the ordered Hf0.5Zr0.5O2 (100) surface (space group #59) (7.1 Å thick) was studied in PBE0@PBE, where its computed smallest valence-to-conduction band gap at the same k-point equals 6.221 eV.
Within DFT-LDA, a freestanding sheet of 4H-GaSe (2L) is found to have a computed bandgap of 1.3 eV. Experiment gives GaSe (P63mc) a band gap of 3.0 eV (film, 2 layers, 77 K, scanning tunnelling spectroscopy).